Computed values

Crystal; Symmetry; System; Method; Remark; Result; experimental value
Ta5NbN6; Cm, no. 8; under biaxial strain of -0.5% in the (010) plane; r2SCAN; -; "first-shell Ta bond distance (max.) 2.166 angstrom; perpendicular strain ε⊥ along the (010) normal 0.246 %"; -
AgHF2; R-3m; -; PBEsol; -; calculated band gap 1.41 eV; -
PHF2; P2_12_12_1, no. 19; under biaxial strain of -2% in the (001) plane; rev-vdW-DF2; -; "energy difference ΔE with respect to the unstrained lattice 0.914 meV per atom; average in-plane stress (σxx + σyy)/2 (tensile > 0) -0.534 GPa"; -
ordered Si0.5Ge0.5; R3, no. 146; -; PBEsol; -; V/N 21.4 Å3/atom; -
Li2NiAlO4; C2/m; -; PBE; -; calculated band gap 0.00 eV; -
NbMoCN; P3m1, no. 156; -; PET-MAD-S 1.6 (machine-learned potential); -; formation energy per atom -0.50 eV per atom; -
TaSnS4; P-6m2, no. 187; -; r2SCAN+D3(BJ); -; "ρ 5.649 g/cm3; average nearest-neighbour interatomic distance 2.530 angstrom; lattice parameter along the a axis 3.440 angstrom; c lattice constant 12.27 angstrom; mean bond length between the Ta site and its 6 nearest neighbours 2.499 angstrom"; -
ScGe2SbS5; P3m1, no. 156; under biaxial strain of -2% in the (0001) plane; rev-vdW-DF2; -; average electron effective mass 0.75 m_e; -
TlBiMo2O6; Pmm2, no. 25; under biaxial strain of +1.5% in the (100) plane; r2SCAN+rVV10; doubtful; energy difference ΔE with respect to the unstrained lattice 6.022 meV per atom; -
coesite (SiO2); -; -; PBE; -; V/N 11.9 Å3/atom; volume = 11.39 Å³/atom (diffraction)
Ga6AlP2As5; R3m, no. 160; +2% [0001] uniaxial strain; r2SCAN; -; "lattice parameter along the a axis 3.952 angstrom; c lattice constant 69.32 angstrom; ρ 4.686 g/cm3; average nearest-neighbour interatomic distance 2.423 angstrom; minimum first-shell distance around As 2.441 angstrom; first-shell As bond distance (max.) 2.485 angstrom"; -
beta-V2H; C2/m, no. 12; under biaxial strain of +1.5% in the (001) plane; AM05; -; "density of states N(E) averaged over approximately EF ± 0.2 eV 0.726 states/eV per atom; ⟨vF⟩ 3.324 10⁵ m/s"; -
Mn3Si; I4/mmm, no. 139; in the Mn3Ga lattice; LDA; -; net magnetization 0.21 μB per atom; -
HfSn3O8; Cmmm, no. 65; in the HfTi3O8 lattice; GLLB-SC; -; calculated band gap 5.87 eV; -
LiScO2; P6_3/mmc, no. 194; -; LDA; -; "ρ 2.896 g/cm3; average nearest-neighbour interatomic distance 1.834 angstrom; lattice parameter along the a axis 3.154 angstrom; c lattice constant 11.17 angstrom; mean bond length between the Sc site and its 6 nearest neighbours 2.101 angstrom"; -
Li2SnPbI6; P4/mmm, no. 123; -; PBEsol; -; average electron effective mass 0.09 m_e; -
WMo3Te8; Imm2; +1% uniaxial strain along [100]; rev-vdW-DF2; doubtful: the k-points may have missed a band edge, or a crossing of bands; average electron effective mass 0.50 m_e; -
delafossite CuScO2; R-3m, no. 166; P = 6 GPa; PBE; doubtful; mean bond length between the Sc site and its 2 nearest neighbours 1.960 angstrom; -
CoAl4; I4/m, no. 87; -; PBEsol; -; "lattice parameter along the a axis 6.059 angstrom; c lattice constant 3.769 angstrom; ρ 4.005 g/cm3; average nearest-neighbour interatomic distance 2.638 angstrom"; -
HfZrTi2O8; C222; +4.5% biaxial strain in the (001) plane, other dimensions held; PET-MAD-S 1.6 (machine-learned potential); -; "energy difference ΔE with respect to the unstrained lattice 57.16 meV per atom; average in-plane stress (σxx + σyy)/2 (tensile > 0) 14.85 GPa"; -
FeAs2; Pnnm; -; PET-OMat-S (machine-learned potential); -; formation energy per atom -0.25 eV per atom; formation enthalpy = -86 kJ/mol (powder, high-temperature calorimetry by Stolyarova)
monoclinic AlNbO4; -; -; MACE-MPA-0 (machine-learned potential); -; V/N 12.3 Å3/atom; -
rutile TiO2; -; -; SevenNet-l3i5 (machine-learned potential); -; formation energy per atom -3.02 eV per atom; formation enthalpy = -945 kJ/mol (rutile, 298 K)
VPtNi; Imm2; -; PBE; -; V/N 13.1 Å3/atom; -
ordered NaBiS1.5Te0.5; Cm, no. 8; -0.8% [100] uniaxial strain; PBE0@PBE; -; calculated lowest direct bandgap 2.513 eV; -
gamma-Ge3N4; Fd-3m; -1% biaxial strain in the (111) plane; PET-OMat-S (machine-learned potential); -; V/N 10.1 Å3/atom; -
rutile NiF2; P42/mnm; -; PBEsol; -; calculated lowest direct bandgap 1.149 eV; band gap = 9.0 eV
ordered CdS0.5Se0.5; P4/mmm, no. 123; -; PBE; -; formation energy per atom -0.47 eV per atom; -
SnS2; -; 2D sheet, biaxial in-plane strain ε = +1.5%; LDA; without LO-TO splitting; top zone-centre optical mode 350 cm^-1; -
TiV4Si3; I4/mcm, no. 140; under biaxial strain of -1.5% in the (001) plane; SevenNet-0 (machine-learned potential); -; "energy difference ΔE with respect to the unstrained lattice 7.247 meV per atom; average in-plane stress (σxx + σyy)/2 (tensile > 0) -6.038 GPa"; -
CuPt-ordered In2PAs; R3m; -; PBE; -; lowest ω_opt(Γ) (< 0 if imaginary) 47.54 cm^-1; -
In2Ga2NAs3; Pm, no. 6; under biaxial strain of +1% in the (100) plane; PBE; -; calculated band gap 0.00 eV; -